Li3Sr2C6O6N6F (P63/m): theory against experiment

Volume. Calculations give 10.28 Å³/atom with r²SCAN. Measurements give 10.32 Å³/atom (293 K, diffraction).